With GLLB-SC, we obtain for SiAsS (P-1) ([100] axis strained uniaxially by +1.2%) a calculated direct band gap of 2.838 eV.
With rVV10, we obtain for CaRe<sub>2</sub>O<sub>8</sub> (P-3m1) an atomic volume of 16.0 Å³ per atom.
With DFT (PBEsol), we obtain for Ti2HgI4 (C2/m) a bulk modulus B<sub>0</sub> of 14 GPa.
Calculations on Pd<sub>3</sub>Zn (Pm-3m) (+0.75% isotropic strain within the (001) plane) with DFT (LDA) yield a calculated band gap E<sub>g</sub> of 0.00 eV.
With hybrid DFT (HSE06), we obtain for TaVGa<sub>2</sub> (Amm2) (+1.6% biaxial (001) strain at constant perpendicular cell length) a calculated band gap E<sub>g</sub> of 0.00 eV.
Calculations on Sc3Pd2Ni (P4/mmm) (-3% uniaxial strain along [110], other dimensions held) with OFR2 yield a N(E) within ~0.2 eV of E<sub>F</sub> of 0.592 states/eV per atom and a uniaxial stress σ (positive in tension) of -5.879 GPa.
Calculations on BiInS<sub>3</sub> (P2<sub>1</sub>/m) with MGGAC yield a calculated band gap E<sub>g</sub> of 1.98 eV. As measured, BiInS3 (Pnma) has a band gap of 1.3 eV (film, 500 nm, optical absorption).
Calculations on Ti<sub>3</sub>VC<sub>2</sub>Ge<sub>2</sub> (P3m1) with hybrid DFT (HSE06) (remark: without LO-TO splitting) yield a highest-frequency Γ mode without LO–TO splitting of 670 cm⁻¹.